Simulation summary

[HSE12s] Mo2S3Te (C2/m), sheet, 1 layer: calculated minimum direct energy gap = 1.926 eV, orientationally averaged effective hole mass (harmonic average) = 0.594 mₑ
[DFT-HSE06] trigonal RaCa2As2 (P-3m1, trigonal), (11-20) facet, 9.7 Å thin film: calculated minimum direct energy gap = 1.578 eV
[DFT-HSE06] K2CdSiTe4, film with its surfaces parallel to the (100) planes, approximately 13 Å thick, indexed in the ordered unit cell, with S on the outermost Te sites: calculated minimum direct energy gap = 2.498 eV
[DFT-r2SCAN] orthorhombic BeHgS2 (Pmn2_1, orthorhombic), (100) facet, 7.4 Å thin film: calculated minimum direct energy gap = 2.410 eV
[DFT-HSE06] tetragonal Li2AcBS4 (I-42m, tetragonal), (100) facet, 9.5 Å thin film: calculated minimum direct energy gap = 2.891 eV
[r2SCAN+rVV10] tetragonal Fr2AgAuCl6 (I4/mmm, tetragonal): calculated minimum direct energy gap = 1.218 eV
[HISS] cubic CaZrF6 (Fm-3m, cubic): calculated minimum direct energy gap = 10.52 eV
[DFT-HSE06] monoclinic Ag2PdF4 (P2_1/c, monoclinic): calculated minimum direct energy gap = 2.870 eV
[r2SCAN+rVV10] Sr2SnS3 (C2/c), (001) surface, 11.9 Å film: calculated minimum direct energy gap = 2.253 eV
[DFT-HSE06] orthorhombic ZnGeN2 (Pna2_1, orthorhombic), (010) facet, 16.0 Å thin film: calculated minimum direct energy gap = 2.950 eV [expt.: bulk ZnGeN2 (beta-NaFeO2-type orthorhombic, Pna21): band gap 3.4 eV (powder, UV-vis diffuse reflectance)]
[HISS] monoclinic ScIn3S6 (P2_1/m, monoclinic): calculated minimum direct energy gap = 2.830 eV, orientationally averaged effective hole mass (harmonic average) = 1.188 mₑ
[HISS] rhombohedral AgCl (R3m, rhombohedral), (11-20) facet, 8.4 Å thin film: calculated minimum direct energy gap = 3.725 eV [expt.: bulk AgCl (Fm-3m): smallest direct gap 5.15 eV (single crystal, direct transition at zone centre)]
[MS2] hexagonal LiBaP (P6_3/mmc, hexagonal): calculated minimum direct energy gap = 1.306 eV
[DFT-HSE06] rhombohedral LiSnAs (R-3m, rhombohedral), (10-11) facet, 14.4 Å thin film: calculated minimum direct energy gap = 0.967 eV
[HISS] monoclinic La2S3 (C2/m, monoclinic): calculated minimum direct energy gap = 3.352 eV [expt.: La2S3 (γ, Th3P4-defect structure, I-43d): optical gap 2.9 eV]
[DFT-PBEsol] orthorhombic Sr3SiO (Pnma, orthorhombic), (001) facet, 14.1 Å thin film (remark: doubtful: the gap is so narrow that the bands may be crossed or inverted): calculated minimum direct energy gap = 0.142 eV [expt.: bulk Sr3SiO (Pnma): band gap 0.84 eV (powder, diffuse reflectance)]
[sX-LDA] rhombohedral PbZnTe2 (R3m, rhombohedral), two-dimensional structure, 3-layer-thick film: calculated minimum direct energy gap = 1.261 eV
[DFT-r2SCAN] orthorhombic PbZrF6 (Cmme, orthorhombic), (110) facet, 6.2 Å thin film: calculated minimum direct energy gap = 6.084 eV
[HISS+SOC] trigonal YF3 (P-3c1, trigonal): calculated minimum direct energy gap = 11.22 eV
[r2SCAN+rVV10] monoclinic RhPoBr (C2/m, monoclinic), two-dimensional structure, 3-layer-thick film: calculated minimum direct energy gap = 0.981 eV
[HSEsol] BaO (P63/mmc): calculated minimum direct energy gap = 3.384 eV [expt.: BaO (NaCl type, Fm-3m): smallest direct gap 3.98 eV (single crystal, 2 K, direct gap at X point)]
[HISS] tetragonal AgAlO2 (I-42d, tetragonal), (110) facet, 8.7 Å thin film: calculated minimum direct energy gap = 3.413 eV
[r2SCAN+D3(BJ)-ATM+SOC] NbAsO5 (P4/n): calculated minimum direct energy gap = 4.106 eV
[HSE03+SOC] monoclinic CsLiPbSe2 (C2/m, monoclinic), (110) facet, 8.6 Å thin film: calculated minimum direct energy gap = 2.247 eV